According to r²SCAN, CsRbI2 in P-3m1 has a volume per atom of 54.8 Å³/atom. According to vdW-DF-cx, MgZnSe2 in P3m1 (+0.8% biaxial strain in the (0001) plane) has a strain energy per atom of 0.910 meV atom⁻¹ and a mean in-plane stress σ∥ (positive = tensile) of 0.710 GPa. Experiment gives GeSe (Pnma) a band gap of 1.0 eV (single crystal, optical absorption). At the GW (G0W0 from PBE) level, rhombohedral GeSe in R3m shows a calculated VBM–CBM gap of 0.59 eV. At the PET-OMat-S (machine-learned potential) level, Fe2Co3Ni3 in Fmmm (uniaxially strained by -4.5% along [010], zero transverse strain) shows a strain energy per atom of 16.56 meV atom⁻¹ and a σ (uniaxial, tension positive) of -9.912 GPa. According to GGA-PBEsol, a two-dimensional crystal of NaSbSeTe (uniaxial Δa/a0 = +2.4% at fixed transverse dimensions, with a the shortest lattice vector) has an effective mass of electrons of 0.09 mₑ. According to PET-OMat-S (machine-learned potential), a sheet of Zn2NBr (+1% biaxial strain in its plane) has a lowest zone-centre optic mode frequency (negative when imaginary) of 68.44 1/cm. According to r²SCAN, C15 CaPt2 in Fd-3m has a lowest zone-centre optic mode frequency (negative when imaginary) of 71.27 1/cm. At the GGA-PBEsol level, Ti6VSiC4 in P-6m2 ((10-10) plane strained biaxially by +3%, remaining dimensions unchanged) shows a calculated VBM–CBM gap of 0.00 eV. At the PW91 level, ZrHfSe4 in P-4m2 (remark: doubtful: it includes the strain energy of another functional's geometry) shows a heat of formation of -1.07 eV per atom. According to GGA-PBE, WMoN2 in P3m1 (-0.75% (0001) biaxial strain) has a perpendicular strain ε⊥ along the (0001) normal of 0.462 %. At the rev-vdW-DF2 level, Si4C3Ge in P3m1 shows a unit-cell edge length a of 3.046 angstrom, a unit-cell edge length c of 13.28 angstrom, a mass per unit volume of 3.439 g/cm^3 and a mean distance to the closest neighbouring atom of 1.956 angstrom. According to revPBE, defect chalcopyrite CdAl2S4 in I-4 (+2% biaxial strain in the (110) plane) has a strain energy per atom of 4.605 meV atom⁻¹ and a mean in-plane stress σ∥ (positive = tensile) of 1.516 GPa.